Simulation summary

| crystal | space group | system | functional | remark | result | experiment |
|---|---|---|---|---|---|---|
| Ba2RhPd | R3m | +0.75% uniaxial strain along [1-100] | r2SCAN meta-GGA | - | ⟨ε⊥⟩ -0.243 % | - |
| GaGePb | R3̄m | - | HSE06 hybrid DFT | - | density of states within about 0.2 eV of the Fermi energy 0.272 states/eV per atom | - |
| MgCoGe | P4/nmm | +0.75% (001) biaxial strain | r2SCAN+rVV10 | - | density of states within about 0.2 eV of the Fermi energy 0.510 states/eV per atom; strain energy 1.191 meV atom⁻¹; mean in-plane stress σ∥ (positive = tensile) 1.505 GPa | - |
| NbTa₃Si₂ | Fmm2 | - | DFT (PBEsol) | - | shear sound speed (polycrystalline) 3.081 km s⁻¹; elastic Debye temperature θD 406.8 K | - |
| KLa2TaS4O2 | P-1 | - | r2SCAN+D3(BJ)-ATM | doubtful: it includes the strain energy of another functional's geometry | ΔHf -2.45 eV atom⁻¹ | - |
| AgGaS₂ | P3m1 | - | PET-MAD-S 1.6 (machine-learned potential) | - | atomic volume 18.9 A^3/atom | AgGaS2 (I-42d): volume 21.15 Å³/atom (diffraction) |
| Ag₂HgSnSTe₃ | Cm | - | DFT (PBEsol) | - | arithmetic mean of the Voigt and Reuss shear moduli 13.44 GPa; Young's modulus (Voigt–Reuss–Hill average) 36.71 GPa; Poisson's ratio (Hill) 0.366; polycrystalline longitudinal elastic wave velocity vl 3.125 km s⁻¹; shear sound speed (polycrystalline) 1.438 km s⁻¹; elastic Debye temperature θD 154.7 K | - |
| monoclinic BaCO3 | P21/m | - | r2SCAN meta-GGA | - | ρ 4.192 g/cm^3; mean nearest-neighbour distance 1.575 angstrom; unit-cell parameter a 4.545 angstrom; unit-cell edge length b 5.307 angstrom; unit-cell parameter c 6.838 angstrom; β (conventional cell) 108.6 ° | BaCO3 (witherite, Pnma): density 4.3 g/cm³ |
| Sn2GeSi5 | Cmm2 | - | DFT-LDA | - | shear sound speed (polycrystalline) 3.499 km s⁻¹; elastic Debye temperature θD 407.1 K | - |
| SrAuCuGe₂ | I4̄m2 | - | MS-B86bl | - | ΔHf -0.47 eV atom⁻¹ | - |
| CsKRb₂Li₄Te₄ | I4mm | +1.5% (001) biaxial strain, out-of-plane dimension fixed | DFT (PBEsol) | - | lowest zone-centre optic mode frequency (negative when imaginary) 52.27 1/cm; relative permittivity εr (electronic contribution, averaged over directions) 4.623; long-wavelength index of refraction (isotropic average) 2.150; birefringence Δn (ne − no) -0.092 | - |
| Cd4SSeTe2 | Cm | - | r2SCAN meta-GGA | - | ΔHf -0.65 eV atom⁻¹ | - |
| ZnBiO₂I | I4mm | - | DFT (PBEsol) | - | computed energy gap 1.58 eV | - |
| HfPdNiGa | F4̄3m | - | r2SCAN meta-GGA | - | ΔHf -0.61 eV atom⁻¹ | - |
| RbAlSi | P6̄m2 | - | HSE06 hybrid DFT | - | computed energy gap 0.85 eV | - |
| PdAuIn₄ | P4/mmm | - | optB88-vdW | - | atomic volume 23.7 A^3/atom | - |